First-principles data

Compound  Space group  Case  Functional  Calculated direct band gap [eV]  experiment
MgGeN$_{2}$  R$\bar{3}$m, No. 166  -  HSE06@PBE  4.111  MgGeN2 (Pna21): band gap 4.28 eV (film, optical transmittance)
zinc-blende InP  -  -1% biaxial strain in the (110) plane  PBE0@PBE  2.007  unstrained InP (cubic (-43m), F-43m): band gap 1.35 eV
ordered In$_{0.25}$Al$_{0.75}$As  P$\bar{4}$3m, No. 215  -  WC  1.314  -
rock-salt MgSe  Fm-3m  at 3 GPa  DFT (PBE)  2.903  MgSe (zinc blende, F-43m) at ambient pressure: band gap 4.05 eV (300 K)
rock-salt SrS  -  -1.5% biaxial strain in the (001) plane  PBE+D3(BJ)  2.866  unstrained SrS (NaCl structure, Fm-3m): smallest direct gap 4.83 eV (2 K, at X)
β-cristobalite SiO2  I-42d  -  HSE03  7.360  SiO2 (P42/mnm): optical gap 8.75 eV (single crystal, 290 K, optical absorption threshold)
zinc-blende ZnS  F-43m  -  B3LYP  3.613  band gap 3.7 eV (sphalerite, 0 K)
AlBPSb  P3m1  -  DFT (PBE)  1.276  -
BN  P-6m2  -4.5% biaxial strain in the (0001) plane  optB88-vdW  4.842  BN (hexagonal (h-BN), P63/mmc): smallest direct gap 6.4 eV (film, 300 K, photocurrent spectroscopy)
Y3GaN4  P-4m2  on the lattice of In3GaN4  B3LYP  3.442  -
ordered In$_{0.5}$Al$_{0.5}$P  P$\bar{4}$m2, No. 115  on the lattice of GaAlP2  GLLB-SC  2.797  In0.5Al0.5P (zincblende random alloy, F-43m): smallest direct gap 2.6 eV (film, low-temperature optical absorption)
6H-SiC  P6$_{3}$mc, No. 186  -  GW (G0W0@PBE)  4.096  SiC (3C, F-43m): smallest direct gap 6.0 eV (298 K)
ordered Sc$_{0.5}$Ga$_{0.5}$N  P$\bar{4}$m2, No. 115  -  hybrid DFT (HSE06)  4.081  -
CdCSe$_{3}$  R$\bar{3}$c, No. 167  -  DFT (LDA)  0.583  -
rock-salt MgS  -  +2% biaxial strain in the (001) plane  PBE+D3(BJ)  3.346  -
CdAs$_{2}$O$_{6}$  P$\bar{3}$1m, No. 162  at 3 GPa  hybrid DFT (HSE06)  4.370  -